Calculations on a neutral nitrogen vacancy in α-lithium magnesium nitride (F-43m, #216) (48-atom cell) with mBEEF yield a calculated largest Eg near the Fermi energy of 2.147 eV and a calculated HOMO-LUMO energy gap ΔEHL of 0.000 eV. As measured, undoped LiMgN (alloy, Fm-3m) has a band gap of 3.3 eV. Calculations on HfSeH2 (R3m, #160) with HSE06 yield a calculated largest Eg near the Fermi energy of 1.142 eV and a calculated HOMO-LUMO energy gap ΔEHL of 1.142 eV. With AM05, we obtain for a neutral vanadium vacancy in potassium silver vanadium oxide KAg2VO4 (I-42m, #121) (32-atom cell) (remark: doubtful: the moment doesn't fit the electron count, so bands are partly filled on this k-mesh) a calculated largest Eg near the Fermi energy of 0.686 eV and a calculated HOMO-LUMO energy gap ΔEHL of 0.000 eV. Calculations on rhodium incorporated on the copper sublattice in delafossite CuYO2 (R-3m, #166) (14.3% Rh) with HSE06 yield a calculated largest Eg near the Fermi energy of 2.138 eV, a calculated HOMO-LUMO energy gap ΔEHL of 2.138 eV and a total magnetization of the cell of 2 μB. As measured, undoped CuYO2 (phase not stated) has an optical gap of 3.5 eV. With HSE06, we obtain for the lead cadmium sulfide PbCd3S4 (Pm, #6) a calculated largest Eg near the Fermi energy of 1.790 eV and a calculated HOMO-LUMO energy gap ΔEHL of 1.790 eV. With r²SCAN+D3(BJ), we obtain for rhodium incorporated on the cadmium sublattice in ilmenite cadmium metastannate (1 in 8) a calculated largest Eg near the Fermi energy of 0.960 eV and a calculated HOMO-LUMO energy gap ΔEHL of 0.000 eV. Measurements on undoped CdSnO3 (ilmenite, R-3) find a band gap of 3.07 eV. With HSE06, we obtain for Cr substituting for Mn in LiMnO4 (Cmcm) (16.7% Cr) a calculated largest Eg near the Fermi energy of 2.098 eV, a calculated HOMO-LUMO energy gap ΔEHL of 2.098 eV, a total magnetization of the cell of 1 μB and a maximum local spin moment of 0.538 μB. Calculations on the lithium titanium oxide Li4Ti5O12 (C2/c, #15) with PBEsol yield a calculated largest Eg near the Fermi energy of 2.785 eV and a calculated HOMO-LUMO energy gap ΔEHL of 2.785 eV. In experiments on Li4Ti5O12 (alloy, Fd-3m), the band gap is 3.14 eV (film, 295 K, spectroscopic ellipsometry).